Crystal; Space group; Case; measured; Method; Remark; Result
orthorhombic In2S2Se2Zn; Cmm2, No. 35; -; -; LDA; -; "hole effective mass (harmonic mean over directions) 0.289 m_0; arithmetic mean of the Voigt and Reuss shear moduli 22.92 GPa; Hill Young's modulus EH 58.92 GPa; Poisson's ratio (Voigt–Reuss–Hill average) 0.285; longitudinal wave velocity of the polycrystalline aggregate 3.873 km s⁻¹"
orthorhombic O6Si2Sn; C222, No. 21; -; -; PBE; -; formation energy from the elements -2.29 eV atom⁻¹
rhombohedral ordered AlP0.6As0.4; R3m, No. 160; -; -; PET-MAD-S 1.6 (machine-learned potential); -; formation energy from the elements -0.68 eV atom⁻¹
InAlAsSb; Pmm2; at 2 GPa; -; PET-OMAD-S (machine-learned potential); -; average volume per atom 21.8 Å^3/atom
tetragonal HfO4Sn; P4/mmm, No. 123; -; -; LDA; -; theoretical Eg 0.64 eV
trigonal MoN2Ti; P-3m1, No. 164; in the ZrMoN2 lattice; -; PBEsol; without LO-TO splitting; top zone-centre optical mode 473 cm⁻¹
tetragonal Be3HgO4; I-42m, No. 121; -; -; HSE06; -; theoretical Eg 3.10 eV
SnC3; P-4m2; +0.8% uniaxial strain along [001]; -; PBE; -; "energy relative to the unstrained structure 0.802 meV/atom; tension-positive uniaxial stress 3.358 GPa"
tetragonal AlAsIn2P2; I-4m2, No. 119; -; -; LDA; -; average volume per atom 23.9 Å^3/atom
cubic S3W; Pm-3m, No. 221; biaxially strained by +1.5% in the (001) plane; -; r2SCAN; -; mean in-plane stress σ∥ (positive = tensile) 3.311 GPa
orthorhombic Cu2NiSn; Cmcm, No. 63; biaxially strained by -1% in the (001) plane; unstrained Cu2NiSn (Fm-3m): volume = 13.26 Å³/atom (diffraction); LDA; -; average volume per atom 12.8 Å^3/atom
Cs2FeS2; Ibam; -; -; PET-OMat-S (machine-learned potential); -; bulk elastic modulus 17 GPa
Nb2AlC MAX phase; P63/mmc; -3% biaxial strain in the (11-20) plane; -; PBEsol; -; density of states N(E) averaged over approximately EF ± 0.2 eV 0.386 states/eV per atom
tetragonal HgNa2O2; I4/mmm, No. 139; (001)-plane biaxial strain: +2.4%, cell clamped out of plane; -; PBE; doubtful; hole effective mass (harmonic mean over directions) 1.961 m_0
GeSiO4; P63; on the lattice of SnSiO4; -; PBE; without LO-TO splitting; top zone-centre optical mode 1049 cm⁻¹
tetragonal Co2Ge2NiPtSi2; I4mm, No. 107; -; -; PBEsol; -; average volume per atom 12.7 Å^3/atom